DFT results

TiVO4 in Pmn21, #31, strained +2.25% in shear between [001] and [100] by GGA-PBEsol => net magnetic moment 0.2 μB per atom
Bi5SbSeTe8, two-dimensional crystal, uniaxial strain of -0.75% parallel to the shortest primitive vector by GGA-PBEsol => transverse strain in the plane 0.188 %
FeAu4 in R-3m, #166 by MACE-MPA-0 (machine-learned potential) => elastic constant C44 19.26 GPa, Poisson's ratio (Hill average) 0.434, longitudinal speed of sound in a polycrystal 3.047 km/s, transverse speed of sound in a polycrystal 1.043 km/s, elastic Debye temperature 137.1 K
ordered In0.5Ga0.25Al0.25As in Pmm2, #25, same cell size and shape as In2GaAlSb4 by MACE-MPA-0 (machine-learned potential) => lowest optical phonon at the zone centre (negative if imaginary) 56.93 cm⁻¹
Ru3IrO8 in Cmmm by MACE-MPA-0 (machine-learned potential) => shear modulus (Hill average) 79.18 GPa, Young's modulus (Hill average) 214.1 GPa, Poisson's ratio (Hill average) 0.352, longitudinal speed of sound in a polycrystal 6.650 km/s, transverse speed of sound in a polycrystal 3.176 km/s, elastic Debye temperature 478.3 K
In2SeS in Pmn21 by LDA => mean electron effective mass 0.30 electron masses
BaCl2 in Fm-3m, #225, same cell size and shape as SrCl2 by GW (G₀W₀@PBE) => calculated band gap 8.0 eV
Cu2ZnSnO4 in P-3m1 by GGA-PBE => net magnetic moment 0.0 μB per atom
KZn2Ga2 in P4/nmm, #129 by PW91 => volume 22 Å³ per atom
HfSiO4 in P-421m, #113, under 10 GPa pressure by r²SCAN => lattice constant a 4.421 Å, lattice constant c 5.914 Å, density 7.775 g/cm³, mean distance to the nearest neighbour 1.813 Å, shortest distance from O to its first shell of neighbours 1.764 Å, longest distance from O to its first shell of neighbours 2.033 Å [observed: HfSiO4 (hafnon, I41/amd) at ambient pressure: density 6.97 g/cm³ (calculated from X-ray cell, synthetic)]
Li2BaTa2O7 in I4/mmm, #139, uniaxial strain ε = -0.75% along [110] by r²SCAN (remark: doubtful) => hole mass (harmonic mean over directions) 1.424 m_e
Fe7Co in Cmmm, #65 by GGA-PBEsol => net magnetic moment 2.2 μB per atom
beta-brass (CuZn) in Pm-3m, #221 by GGA-PBEsol => bulk modulus 142 GPa [observed: bulk modulus 116.2 GPa (from measured elastic constants)]
ZrGa2-type TiAl2, (001) in-plane biaxial strain of -0.75% by PET-OMat-S (machine-learned potential) => energy relative to the unstrained cell 1.158 meV/atom, mean in-plane stress, positive in tension -1.534 GPa
NaCrO2 in C2/m, +3% biaxial strain in the (001) plane, other dimensions held by GGA-PBEsol => calculated band gap 1.4 eV
AgCrS2 in R3m, #160, uniaxial strain ε = +1% along [0001] by GGA-PBE => volume 18 Å³ per atom [observed: unstrained AgCrS2 (R3m): volume 18.11 Å³/atom (diffraction)]